Crystal	Space group	experiment	Theory	Result
β-MnO2	-	-	r²SCAN+U	gain of the lowest order found, collinear or not, over the try's own 1.1 meV per magnetic atom; gain of a non-collinear order with the crystal held 1.1 meV per magnetic atom; angle between the nearest spins that lie on no one line 72 °; gain of a non-collinear order over the lowest collinear one 1.1 meV per magnetic atom; gain of a non-coplanar order over the lowest flat or collinear one 0.0 meV per magnetic atom; lead of the lowest order, collinear or not, over parallel spins 32 meV per magnetic atom
Y2Mn2O7	Fd-3m	saturation moment per atom 0.4818 μB (powder, 5 K, magnetization versus field)	r²SCAN+U	net moment 0.55 μB/atom